First-principles data

Li4CaCdSn2 (space group R-3m) was studied in r²SCAN+D3(BJ), where its calculated E_g equals 0.00 eV.
Hf2TiNbN4 (space group Pmn21) (-1% biaxial strain in the (001) plane) was studied in PBE, where its largest Ti–ligand distance in the first coordination shell equals 2.253 Å and its perpendicular strain ε_⊥ along the (001) normal equals 0.568 %.
Within r2SCAN, AlGa2N3 (space group Immm) is found to have a largest N–ligand distance in the first coordination shell of 2.121 Å.
VTiC (space group R3m) was studied in MACE-MPA-0 (machine-learned potential), where its C44 equals 16.35 GPa, its ν (Hill average) equals 0.409, its polycrystalline longitudinal sound velocity equals 6.530 km s⁻¹, its isotropic aggregate V_S equals 2.566 km s⁻¹ and its θ_D from the mean sound velocity equals 378.4 K.
Within optB88-vdW, In2CdAg2S5 (space group P3m1) (remark: doubtful) is found to have an electronic DOS in a window of about ±0.4 eV centered on the Fermi energy of 0.402 states/eV per atom.
Within LDA, an isolated sheet of MnPTe3 is found to have an electronic DOS in a window of about ±0.2 eV centered on the Fermi energy of 0.880 states/eV per atom, a spin polarization near the Fermi level of -53.74 % and a maximum spin magnetic moment on a single atom of 1.588 μ_B.
ZnCdMg2O4 (space group P4mm) was studied in PBE+D2, where its mean atomic volume equals 10.8 Å³/atom.
YCuTe2 (space group P3m1) (+2.4% biaxial strain in the (10-10) plane) was studied in PBEsol (remark: without LO-TO splitting), where its highest Γ-point phonon frequency equals 179 cm-1.
Within r2SCAN, Zr5TiN6 (space group P-6m2) is found to have an enthalpy of formation of -1.90 eV/atom.
Within PBE, ordered Ge0.875Si0.125 (space group P3m1) is found to have an enthalpy of formation of 0.02 eV/atom.
Within PBEsol, silver chloride (AgCl) (space group P63mc) is found to have a mean atomic volume of 25.5 Å³/atom. Experimentally, AgCl (Fm-3m) has a volume of 21.33 Å³/atom (diffraction).
rhenium (Re) (space group P63/mmc) (ε = +3% along [0001], all other strain components zero) was studied in EAM (force field), where its strain energy per atom equals 27.24 meV per atom and its σ (uniaxial, tension positive) equals 19.42 GPa.
Within MACE-MPA-0 (machine-learned potential), Ga3CeB3 (space group R3m) is found to have a mean atomic volume of 17.4 Å³/atom.
ordered Sn0.25Si0.75C (space group P-43m) (uniaxial strain ∥ [111]: +1.6%) was studied in GFN1-xTB (tight binding), where its calculated direct gap E_g,dir equals 2.070 eV.
Within PBE, Sn2Fe5ScC2 (space group I4/mmm) (remark: not the ground state) is found to have a mass density of 7.497 g/cm^3, a mean nearest-neighbour distance of 2.156 Å, an a-axis lattice constant of 5.565 Å, a c lattice constant of 8.378 Å and an average distance from the Fe site to its 2 nearest neighbors of 1.969 Å.
Within PW91, Au3Ir3Mn2 (space group P-4m2) (remark: doubtful: it includes the strain energy of another functional's geometry) is found to have an enthalpy of formation of 0.13 eV/atom.
An isolated sheet of ordered Cd0.5Mg0.5Cl2 was studied in PBE, where its calculated direct gap E_g,dir equals 4.188 eV.
ReMoW2S8 (space group Cm) (+2% equibiaxial strain in (100)) was studied in PBE+D3(BJ), where its electronic DOS in a window of about ±0.4 eV centered on the Fermi energy equals 0.247 states/eV per atom, its strain energy per atom equals 9.600 meV per atom and its average in-plane normal stress (+ tensile, − compressive) equals 4.395 GPa.
Within PBEsol, Ge2SiN4 (space group P21/m) (+2% uniaxial strain along [100]) is found to have a strain energy per atom of 3.120 meV per atom and a σ (uniaxial, tension positive) of 4.588 GPa.
Within PBEsol, AgInSe2 (space group P3m1) (remark: without LO-TO splitting) is found to have a highest Γ-point phonon frequency of 214 cm-1. Experiment gives AgInSe2 (I-42d) a highest zone-centre phonon of 219 cm⁻¹ (single crystal, polarised far-infrared reflectivity at room temperature).
InScY2N4 (space group R-3m) was studied in PBE, where its m_e* equals 0.41 m0.
Within PET-OMat-S (machine-learned potential), CoPtPdMn (space group Pmmm) (remark: not the ground state) is found to have a mean atomic volume of 13.8 Å³/atom.
Within rev-vdW-DF2, Si2C3 (space group R3m) (at 6 GPa) is found to have an electronic DOS in a window of about ±0.2 eV centered on the Fermi energy of 0.214 states/eV per atom.
Within r²SCAN+rVV10, TiZrHf2O8 (space group P-42m) (remark: doubtful: it includes the strain energy of another functional's geometry) is found to have an enthalpy of formation of -3.78 eV/atom.